Computed values

formula; symmetry; case; theory; remark; maximum zone-center phonon frequency (no LO-TO splitting) [cm^-1]; lab value
Ti2TaNi6Pt3; Pmm2, No. 25; -; PET-OMat-S (machine-learned potential); without LO-TO splitting; 284; -
Li4ScNbN4; P2/m, No. 10; -; PET-OMat-S (machine-learned potential); without LO-TO splitting; 656; -
CoPtCu2; Pmmm, No. 47; -; EAM (force field); without LO-TO splitting; 282; -
ordered Ga0.5Al0.5N; R3m, No. 160; +3% (0001) biaxial strain, out-of-plane dimension fixed; PET-MAD-S 1.6 (machine-learned potential); without LO-TO splitting; 694; -
NbOI2; C2, No. 5; [001] axis strained by -3%, remaining dimensions unchanged; PBE+D3(BJ); without LO-TO splitting; 430; unstrained NbOI2 (C2): highest zone-centre phonon 612 cm⁻¹ (Raman)
ScGaO3; Cm, No. 8; -; MACE-MPA-0+D3(BJ) (machine-learned potential); without LO-TO splitting; 729; -
PaOBr3; C2/m, No. 12; +2.4% shear, axes [100] and [010]; r2SCAN+D3(BJ); without LO-TO splitting; 579; -
LaCu2; P6/mmm; -; DFT (PBEsol); without LO-TO splitting; 192; -